Computed values

compound; symmetry; case; functional; mean atomic volume [A^3/atom]; expt.
Re2N; P63/mmc; -; PET-OMat-S (machine-learned potential); 11.7; -
BaInAs; P3m1; -; rSCAN; 33.1; -
Mg3PtZn2; P4/mmm; -; PBEsol; 16.6; -
TaIr; P4/mmm; +1% uniaxial strain along [100]; mBEEF; 15.4; unstrained TaIr (Pmma): volume = 15.47 Å³/atom (diffraction)
ZnSiBi2; I-42d; -; PET-OMat-S (machine-learned potential); 32.0; -
Na2SnF6; P-31m; -; r2SCAN; 13.5; -
CaRhP; I41md; -; r²SCAN+rVV10; 18.9; -
In2P3N5; I-4m2; at 2 GPa; r2SCAN; 12.5; -
Sc2PN; P4/mmm; at 4.5 GPa; optB88-vdW; 14.7; -
SnSi3O8; Cmmm; -; r2SCAN; 8.8; -
L10 CoFe; -; -; MEAM (force field); 11.6; CoFe (Pm-3m): volume = 11.66 Å³/atom (diffraction)
WTaAl6; C2/m; -; PET-OMAD-S (machine-learned potential); 15.2; -
HgSc2Se2Te2; C2; -; r²SCAN+rVV10; 32.5; -
Ag2Al2Se2TeS; P1; at 2 GPa; PBEsol; 23.4; -
NaLuO2; P63/mmc; -; r2SCAN; 13.2; -
Sr2IrCuN2; Pmmm; -; HSE06; 18.1; -